Simulation summary

| crystal | space group | case | method | remark | result | experimental value |
|---|---|---|---|---|---|---|
| alpha-SnS | Pnma | - | HSE | - | calculated VBM–CBM gap 1.36 eV | band gap = 1.1 eV (herzenbergite, indirect) |
| PtPbS$_{3}$ | Pnma, no. 62 | temperature: 600, bands: hse06, carriers: electrons, doping: 19 | phonons at Γ and the response to a field (r2SCAN+rVV10) | - | static permittivity entered in the AMSET transport calculation 26.9; effective POP energy 14 meV | - |
| Y4Tc6RuRh | P-3m1 | (0001) surface | r²SCAN | - | electron work function 2.66 eV | - |
| Lu$_{2}$TeS$_{2}$ | Immm, no. 71 | - | r2SCAN+rVV10 | - | bulk modulus 55 GPa | - |
| CrNdB$_{4}$ | Pbam, no. 55 | - | r²SCAN | 4f moments left out | total magnetic moment per atom 0.00 μ_B/atom | - |
| Ga4KRb3O8 | P2_12_12_1, no. 19 | - | Boltzmann equation in r2SCAN+rVV10 | - | relative coherence contribution to the lattice thermal conductivity at 300 K (dispersion-corrected r2SCAN) 50 %; mean relative phonon linewidth at 300 K (dispersion-corrected r2SCAN) 4.3 %; orientation-averaged phonon thermal conductivity at 300 K from r²SCAN Boltzmann transport calculations 1.30 W m-1 K-1 | - |
| LaSeS | P2$_{1}$/c, no. 14 | - | r2SCAN+rVV10 | - | ρ$_{calc}$ 5.70 g/cm3; energy above the lowest-energy combination of other phases -17 meV atom⁻¹; crystal binding energy relative to isolated atoms 5.47 eV/atom; Fermi-level density of states 0.02 per eV per atom | - |
| PbCs$_{2}$Ge | R3, no. 146 | (01$\bar{1}$2) face | r²SCAN | - | surface energy γ 0.22 J/m^2 | - |
| Y$_{3}$SrTe$_{4}$ | I4/mmm, no. 139 | - | r2SCAN+rVV10 | - | total magnetic moment per atom 0.00 μ_B/atom | - |
| Mn$_{2}$TaB$_{4}$ | Immm, no. 71 | - | phonons alone in PBEsol, with the spins held in order, at 300 K | - | phonon-limited electron MFP at 300 K 13.6 nm; phonon-limited electrical resistivity at 300 K 12.29 μΩ·cm | - |
| CuHfSi | Pnma, no. 62 | - | GGA-PBEsol | - | shear modulus 93 GPa; Young's modulus (Y) 236 GPa | - |
| Al$_{5}$GaTe$_{9}$ | Cm, no. 8 | gap: HSE06, wavelength: 589, thickness: 500 | r2SCAN with independent particles and HSE06's gap, where absorption reaches 1 per μm | by direct transitions alone, 0.28 eV above the indirect gap | photon energy at which the absorption coefficient reaches 1 μm⁻¹ 1.65 eV | - |
| BeMnB$_{3}$ | P2/m, no. 10 | (110) face, NM calculation | GGA-PBEsol | - | surface energy γ 2.41 J/m^2 | - |
| ordered Ga$_{0.75}$Al$_{0.25}$N | I$\bar{4}$2m, no. 121 | - | r²SCAN | - | average volume per atom 11.1 Å3/atom | - |
| CuBa$_{2}$O$_{3}$ | P4$_{2}$/mmc, no. 131 | - | r2SCAN+U with independent particles and r2SCAN+U's gap, at long wavelengths | - | zero-frequency birefringence at the independent-particle level 0.116; index of refraction n(λ → ∞) at the independent-particle level 2.37 | - |
| antiperovskite AuRb$_{3}$O | Pm$\bar{3}$m, no. 221 | - | r²SCAN | - | calculated VBM–CBM gap 0.29 eV | - |
| Y2Cd14Ga3 | R-3m | - | GGA-PBEsol | - | ΔH$_{f}$ -0.11 eV/atom | - |
| CaB$_{2}$C$_{16}$ | Cm, no. 8 | - | r²SCAN | - | shear modulus 85 GPa; Young's modulus (Y) 202 GPa | - |
| pyrochlore Hf$_{2}$Y$_{2}$O$_{7}$ | Fd$\bar{3}$m, no. 227 | - | r²SCAN | - | highest zone-centre vibrational wavenumber excluding the longitudinal-optical (LO) shift 800 1/cm; Raman shift of the strongest line from 120 to 400 cm⁻¹ 311 1/cm; dS/dΩ of the strongest Raman line within 120–400 cm⁻¹ 165.1 10⁻⁹ per cm and steradian; area of the most intense Raman band in the 120–400 cm⁻¹ range as a percentage of the full-spectrum area 58 %; differential Raman cross-section per unit volume summed over all non-LO lines between 120 and 400 cm⁻¹ 200.4 10⁻⁹ per cm and steradian | - |
| V7Fe17Ga8 | I4mm | double counting: fixed, bands: r2scan, kelvin: 600 | r2SCAN+DMFT at 600 K with a fixed double counting | sensitive to the assumed scattering | paramagnetic PF (DMFT, 600 K) 0.5 μW/(cm K²) | - |
| chalcopyrite CdSnP2 | I-42d | - | r²SCAN | - | shear modulus 32 GPa; Young's modulus (Y) 81 GPa | - |
| ZnO$_{3}$H$_{4}$ | P31c, no. 159 | - | a learned potential, harmonic, on a structure that the potential relaxed and DFT didn't | - | lowest zone-center optical phonon frequency (MLIP, imaginary shown as negative) 46 1/cm; ML-potential frequency of the top Gamma-point phonon excluding the LO shift 3685 1/cm; lowest cell-doubling zone-boundary phonon frequency (MLIP, imaginary modes shown as negative) 30 1/cm; phonon ω$_{max}$ (MLIP) 3688 1/cm; mean phonon frequency ⟨ω⟩ (MLIP) 1040 1/cm; first phononic band gap edge ratio from a machine-learned interatomic potential (upper/lower, 1 when there is no gap) 1.09 | - |
| BiBO$_{3}$ | P2$_{1}$/c, no. 14 | - | PBE0 | - | calculated VBM–CBM gap 5.01 eV | - |
| Cd$_{2}$MgGeTe$_{2}$Se$_{2}$ | R3m, no. 160 | - | DD-RSH-CAM with spin-orbit coupling | - | calculated difference between the lowest direct and fundamental band gaps (E$_{dir}$ − E$_{g}$) in DD-RSH-CAM 0.00 eV | - |
| CuSrO$_{2}$ | Cmcm, no. 63 | - | r2SCANh | - | calculated VBM–CBM gap 2.67 eV | optical gap = 1.42 eV (roughly, for light polarised along the Cu–O chains, at 300 K, by optical absorption and photoreflectance, on a single crystal) |
| AgK$_{3}$CO$_{3}$ | P6$_{3}$/mmc, no. 194 | - | r²SCAN | - | ρ$_{calc}$ 2.21 g/cm3; energy above the lowest-energy combination of other phases 294 meV atom⁻¹; crystal binding energy relative to isolated atoms 3.84 eV/atom; Fermi-level density of states 0.18 per eV per atom | - |
| Ti$_{5}$La$_{2}$O$_{13}$ | C2, no. 5 | - | HSE06, on the structure from r2SCAN, of the electrons alone, at long wavelengths | - | HSE06 birefringence 0.189; index of refraction calculated with HSE06 2.254 | - |
| DyKF$_{4}$ | P4/mmm, no. 123 | - | r²SCAN | - | lattice contribution to the thermal conductivity at 300 K, maximized over direction (Boltzmann equation, r2SCAN functional) 6.49 W m-1 K-1 | - |
| SnLuCsS$_{4}$ | P$\bar{1}$, no. 2 | - | HSEsol | - | calculated VBM–CBM gap 2.47 eV | - |
| Ta$_{2}$Tl$_{2}$Si$_{3}$O$_{12}$ | P2$_{1}$3, no. 198 | temperature: 300 | Boltzmann equation in r2SCAN | - | orientation-averaged phonon thermal conductivity at 300 K from r²SCAN Boltzmann transport calculations 0.84 W m-1 K-1; smallest principal value of the lattice thermal conductivity tensor at 300 K from the Boltzmann transport equation with r²SCAN 0.84 W m-1 K-1; lattice thermal conductivity anisotropy ratio κ$_{max}$/κ$_{min}$ at 300 K (BTE, r2SCAN) 1.00; average frequency-normalised phonon broadening at 300 K at the r2SCAN level 4.2 %; relative coherence contribution to the lattice thermal conductivity at 300 K (BTE, r2SCAN) 65.25 % | - |
| Hg$_{3}$TeO$_{6}$ | R$\bar{3}$, no. 148 | temperature: 300 | Boltzmann equation in PET-OMat, on a structure that the potential relaxed and DFT didn't | - | isotropic average of the lattice thermal conductivity κ$_{l}$ at 300 K from MLP-based BTE calculations 2.78 W m-1 K-1; largest principal value of the lattice thermal conductivity tensor at 300 K (machine learning interatomic potential, phonon BTE) 3.09 W m-1 K-1; lowest directional lattice thermal conductivity at 300 K from the Boltzmann transport equation with a machine-learning interatomic potential 2.14 W m-1 K-1; ratio of maximum to minimum directional lattice thermal conductivity at 300 K from the Boltzmann transport equation with a machine learning interatomic potential 1.45; κ$_{L}$,avg (300 K, isotopically pure, BTE, MLIP) 2.79 W m-1 K-1; MLIP-BTE average phonon linewidth normalized by frequency at 300 K 2.09 % | - |
| Al$_{2}$SrGe$_{2}$As$_{2}$ | R$\bar{3}$m, no. 166 | - | HSE | - | calculated min. direct gap 1.01 eV | - |